DFT results

BaCo2Si2O7 (C2/c) | r2SCAN+U | volume per atom 13.3 Å³ per atom [expt.: volume = 13.22 Å³/atom (diffraction)]
boron nitride (F-43m, #216) | DFT (r2SCAN) | volume per atom 5.9 Å³ per atom [expt.: volume = 5.91 Å³/atom (diffraction)]
Zr6Co2N (P21/c) | DFT (r2SCAN) | volume per atom 18.0 Å³ per atom
Dy₃BiO₄Cl₄ (Amm2, #38) | r2SCAN+rVV10 | volume per atom 17.1 Å³ per atom
ZrNiIn (P-62c, #190) | DFT (r2SCAN) | volume per atom 17.7 Å³ per atom
CaBi2Te4 (R-3m) | hybrid DFT (HSE06) | volume per atom 35.9 Å³ per atom
TbFe₂B₂ (I4/mmm, #139) | DFT (r2SCAN) | volume per atom 12.1 Å³ per atom
Mo₂O₄(P₂O₇) (Pnma, #62) | r2SCAN+U | volume per atom 14.2 Å³ per atom [expt.: volume = 13.79 Å³/atom (diffraction)]
LiNiSnO₄ (Imma, #74) | r2SCAN+U | volume per atom 11.0 Å³ per atom
HfSeS (P3m1, #156) | r2SCAN+D4 | volume per atom 24.2 Å³ per atom
lithium orthovanadate (Pmn2₁, #31) | hybrid DFT (HSE06) | volume per atom 10.5 Å³ per atom [expt.: volume = 10.65 Å³/atom (diffraction)]
Pb₂TeBr₂ (C2/m, #12) | HSEsol | volume per atom 36.6 Å³ per atom
Sc2Ni2Sn (P4/mbm) | DFT (r2SCAN) | volume per atom 16.8 Å³ per atom [expt.: volume = 17.00 Å³/atom (diffraction)]
Ag₂MgSiTe₄ (I-42m, #121) | DFT (r2SCAN) | volume per atom 31.3 Å³ per atom
zirconium nitride (P6₃/mmc, #194) | DFT (r2SCAN) | volume per atom 12.1 Å³ per atom [expt.: ZrN (Fm-3m): volume = 11.99 Å³/atom (diffraction)]
La₂Sn₃Bi₃ (Pmmm, #47) | r2SCAN+rVV10 | volume per atom 29.2 Å³ per atom